Simulation summary

CoCd3In8Sn4As16 (114) surface [I-4m2, tetragonal]
functional: r²SCAN+rVV10
E_surf: 0.7 J/m²

CaMnZr2O6 [R3, rhombohedral]
functional: r²SCAN+U
shear modulus μ: 60 GPa
Young's modulus: 158 GPa

NbS [P-6m2], (0001) surface
functional: DFT (PBEsol)
workfunction: 5.1 eV

Pt2Ge3 (310) surface [Pnma, orthorhombic]
functional: r2SCAN meta-GGA
E_surf: 1.1 J/m²

Hf2CN [R-3m, rhombohedral]
functional: r2SCAN meta-GGA
ΔEf: -1.6 eV/atom

27R-carborundum
functional: r2SCAN meta-GGA
V/N: 10 Å3/atom
expt.: volume = 10.34 Å³/atom (27-layer polytype, diffraction)

YTa3O9 [P21, monoclinic]
functional: r2SCAN meta-GGA
V/N: 12 Å3/atom

Hf5Si4 [P41212]
functional: r2SCAN meta-GGA
average energy of a set of vacancies: 2.32 eV

Ag8CoSn3Te4S8 [Fmm2], (111) surface
functional: r²SCAN+rVV10
E_surf: 0.5 J/m²

PbLa2Te4 (100) surface [I-42d, tetragonal]
functional: r2SCAN meta-GGA
E_surf: 0.3 J/m²

CaCuIn2 [Cmcm, orthorhombic]
functional: r2SCAN meta-GGA
D_calc: 6.26 g/cm³
decomposition energy (negative if stable): 39 meV/atom
atomisation energy per atom: 3.10 eV/atom
density of states at the Fermi level: 0.28 per eV per atom

Ag16GaB15Se32 [I-4, tetragonal]
functional: r²SCANh
net spin moment: 0.0 μ_B/atom

VSi17N24 [Pm, monoclinic]
functional: r2SCAN meta-GGA
remark: the magnetic order is undecided
net spin moment: 0.0 μ_B/atom

Ca4Ru6O19 [I23, cubic]
functional: r2SCAN meta-GGA
D_calc: 4.76 g/cm³
decomposition energy (negative if stable): 60 meV/atom
atomisation energy per atom: 5.17 eV/atom

Hf3GeN (130) surface [Cmcm, orthorhombic]
functional: r2SCAN meta-GGA
E_ads(F) from r2SCAN: -2.876 eV

pyrite-type CdSe2 (100) surface
functional: r2SCAN meta-GGA
E_surf: 0.3 J/m²

beta-germanium(IV) sulfide, Ag on the Ge site
functional: r²SCAN+rVV10, against HSE06's band edges
position of the defect's donor level below E_CBM: 1.71 eV
acceptor level above the VBM: 1.76 eV
ionisation energy of the defect's deepest level with respect to the closer band edge: 1.71 eV

NaCa3RuO6 [R-3c, rhombohedral]
functional: r2SCAN meta-GGA
net spin moment: 0.0 μ_B/atom

NFO [P4122, tetragonal]
functional: r²SCAN+U
largest atomic magnetic moment: 3.94 μ_B
μ0M: 0.32 T
energetic preference for ferromagnetism over the lowest-lying alternative ordering: -208 meV per magnetic atom
expt.: NiFe2O4 (inverse spinel, Fd-3m): ordered moment = 4.86 μB (for Fe, tetrahedral A site, neutron diffraction); NiFe2O4 (spinel, Fd-3m): saturation magnetisation = 0.34 T (saturation)

lead zirconate titanate 50/50 [I4mm, tetragonal], Sb on the Ti site
functional: the study of a defect (r²SCAN, against HSE06's band edges)
energy of formation of the defect with the Fermi energy at the gap centre, in the growth limit that favours it: -0.46 eV

cubic spinel germanium(IV) nitride
functional: r2SCAN meta-GGA
D_calc: 6.52 g/cm³
decomposition energy (negative if stable): 98 meV/atom
atomisation energy per atom: 4.43 eV/atom
expt.: density = 6.57 g/cm³ (γ, spinel)

Ba6Lu2W3O18 [R-3m]
functional: HSE06 hybrid DFT
net spin moment: 0.0 μ_B/atom

Na4TeO5 [P-1, triclinic]
functional: G0W0 from r²SCAN
calculated G₀W₀ quasiparticle band gap: 5.27 eV

FeRh4Si2 [Pnma]
functional: r2SCAN meta-GGA
net spin moment: 0.6 μ_B/atom